At the r2SCAN+U level, ordered W$_{0.5}$Mo$_{0.5}$F$_{3}$ (space group Fm$\bar{3}$m, #225) shows an atomic volume of 17 Å³/atom. According to DFT-PBE, CaGdAlO$_{4}$ (CALGO) (space group I4mm, #107) has an atomic volume of 12 Å³/atom. According to DFT-PBE, Rb$_{4}$Te (space group Pm$\bar{3}$m, #221) has an atomic volume of 75 Å³/atom. At the DFT-r2SCAN level, KTlF$_{4}$ (space group I4$_{1}$/amd, #141) shows an atomic volume of 15 Å³/atom. At the HSEsol level, Cu$_{2}$ZnSiPo$_{4}$ (space group I$\bar{4}$, #82) shows an atomic volume of 29 Å³/atom. At the r2SCAN+D4 level, C$_{5}$H$_{2}$N$_{2}$Cl$_{6}$ (space group C2, #5) shows an atomic volume of 17 Å³/atom. At the DFT-r2SCAN level, xenotime yttrium phosphate shows an atomic volume of 12 Å³/atom. In experiments on YPO4 (I41/amd), the volume is 11.94 Å³/atom (diffraction). At the DFT-r2SCAN level, BeZn$_{2}$P$_{2}$ (space group P4$_{2}$/nmc, #137) shows an atomic volume of 16 Å³/atom.